DFT results

Ca$_2$Mg$_2$CdO$_5$ (space group Immm, No. 71); GGA-PBEsol; V/N: 12 A^3/atom
c-BAs(110), film 20.4 angstroms in thickness; PET-OMat-S+D3(BJ) (machine-learned potential); surface formation energy: 1.9 J/m2
Pb$_2$ZrNbO$_6$ (space group Fm$\bar{3}$m, No. 225); MS2; density of states N(E) averaged over approximately E$_F$ ± 0.4 eV: 0.376 states/eV per atom
GeSb$_2$Se$_2$Te$_2$ (space group R3m, No. 160); DFT-LDA (remark: doubtful: it includes the strain energy of another functional's geometry); formation enthalpy: -0.2 eV per atom
InAl$_2$P$_3$(010) (space group Imm2, No. 44), film 17.8 angstroms in thickness; GGA-PBE; CBM depth below vacuum: 4.5 eV
HfSSe (space group P$\bar{3}$m1, No. 164), nanosheet, 2L; LDA (VWN); theoretical lowest direct band-gap energy E$_{dir}$: 1.406 eV
wurtzite CdSe (space group P63mc), (11-20) surface, 6.4 Å film; GGA-PBEsol; surface formation energy: 0.3 J/m2
NaSr3BiO6 (space group R-3c); GGA-PBE; V/N: 16 A^3/atom
TiVSiGe (space group Cm, No. 8); GGA-PBE (remark: doubtful: it includes the strain energy of another functional's geometry); alloy formation enthalpy from the Pmm2 parent compounds TiVGe$_2$ and TiVSi$_2$: 11.98 meV per atom
21R-SiC (space group R3m), B substituting for C (site 5 of 7), 4.76% B; GGA-PBE (remark: doubtful); total spin magnetic moment of the cell: 0.178 μB; maximum local spin moment: 0.028 μB
BP (space group P3m1, No. 156); rev-vdW-DF2; theoretical largest eigenvalue gap in the neighborhood of the Fermi level: 0.631 eV; theoretical HOMO-LUMO energy gap ΔE$_{HL}$: 0.631 eV [measured: BP (F-43m): band gap = 2.0 eV (300 K)]
beta-Si$_3$N$_4$(0001), film 7.3 angstroms in thickness; GGA-PBE; surface formation energy: 2.7 J/m2 [measured: Si3N4 (phase not stated): mean surface energy = 1.8 J/m² (clean powder)]